Simulation summary

Pt3Pd2Zn4 (space group P-3m1), (11-20) slab, film 8.5 angstroms in thickness by GGA-PBEsol -> computed band gap 0.00 eV
MnFeNi2 (space group R3m) by HSE06 hybrid DFT -> computed band gap 0.00 eV
Mg3Ir2PdIn3 (space group P-62m) by r2SCAN meta-GGA -> computed band gap 0.00 eV
Ir2CoGe4, (110) slab, thickness: approx. 10 Å, indexing: ordered cell, substitution: Si for outermost Ge by GGA-PBEsol -> computed band gap 0.00 eV
Li2O (space group Fm-3m) by WC -> computed band gap 4.89 eV; vs experiment: optical gap 6.6 eV (optical absorption)
Ir2Ni5Ga (space group Fmmm), (110) slab, film 8.3 angstroms in thickness by HSE06 hybrid DFT -> computed band gap 0.00 eV
Ni3C (nickel carbide) (space group P6322), (11-20) slab, film 6.8 angstroms in thickness by HISS -> computed band gap 0.00 eV
LiVOsPb (space group F-43m) by GGA-PBEsol -> computed band gap 0.15 eV
La8AgGa2 (space group C2/m), (010) slab, film 7.7 angstroms in thickness by HSE06 hybrid DFT -> computed band gap 0.00 eV
Ta2Ru (space group I4/mmm), (001) slab, film 9.7 angstroms in thickness by HSE06 hybrid DFT -> computed band gap 0.00 eV
ZnHfN2 (space group P3m1), (11-20) slab, film 6.5 angstroms in thickness by HSE12 -> computed band gap 3.40 eV
SrInSnH (space group P3m1) by AM05 -> computed band gap 0.34 eV
LuO2 (space group C2/m) by DD-RSH-CAM -> computed band gap 7.61 eV
LaPtI (space group P-3m1), sheet, 1 layer by HISS -> computed band gap 1.53 eV
Zr6PdSe2 (space group P-62m), (10-10) surface, 19.3 Å film by r2SCAN meta-GGA -> computed band gap 0.00 eV
Ag3Zn3Ga2 (space group C2/m), (010) surface, 6.8 Å film by HSE06 hybrid DFT -> computed band gap 0.00 eV
SrCaAg2As2 (space group P-3m1), (11-20) slab, film 4.5 angstroms in thickness by HSE06 hybrid DFT -> computed band gap 0.82 eV
InGa2BP4 (space group Amm2) by HSE06 hybrid DFT -> computed band gap 1.12 eV
Zr3Au2Zn4 (space group C2/m) by r2SCAN meta-GGA -> computed band gap 0.00 eV
Rh5Ge2Si (space group Pbam) by rev-vdW-DF2 -> computed band gap 0.00 eV
TiPd3 (space group I4/mmm) by r²SCAN+rVV10 -> computed band gap 0.00 eV
Na3FeSiCO7 (space group P21/m) by HISS (remark: not the ground state) -> computed band gap 4.85 eV
Co4Pt5Zn (space group P4/mmm), (110) surface, 7.6 Å film by HSE06 hybrid DFT -> computed band gap 0.00 eV
Ba2MgO3 (space group C2/c), (001) surface, 18.7 Å film by r²SCAN+D3(BJ) -> computed band gap 3.25 eV